Computed values

formula; space group; theory; cell volume per atom [Å^3/atom]; measured
ZnNiMnO4; Imma; GGA-PBE; 10.3; -
orthorhombic N3S4Cl; Cmcm, No. 63; r2SCAN meta-GGA; 21.2; -
trigonal Eu3(PO4)2; P-3m1, No. 164; r2SCAN+rVV10; 13.3; -
1T-Li2MnO2; -; GGA-PBE; 9.3; volume 9.38 Å³/atom (diffraction)
monoclinic RbNiO2; C2/m, No. 12; r2SCAN meta-GGA; 12.8; -
rhombohedral CsNa2Au3Bi2; R-3m, No. 166; r2SCAN+rVV10; 29.1; -
tetragonal MgCrN2; I-42d, No. 122; r2SCAN+rVV10; 11.6; -
monoclinic B14Se5; C2, No. 5; r2SCAN+rVV10; 13.0; -
tetragonal CaPt2Ge2; I4/mmm, No. 139; r2SCAN meta-GGA; 19.0; -
monoclinic Se15Br2Cl2; C2, No. 5; r2SCAN+rVV10; 29.2; -
monoclinic BaB2O2F4; P21/c, No. 14; r2SCAN meta-GGA; 14.4; -
hexagonal TlNbS3; P63mc, No. 186; r2SCAN meta-GGA; 25.4; -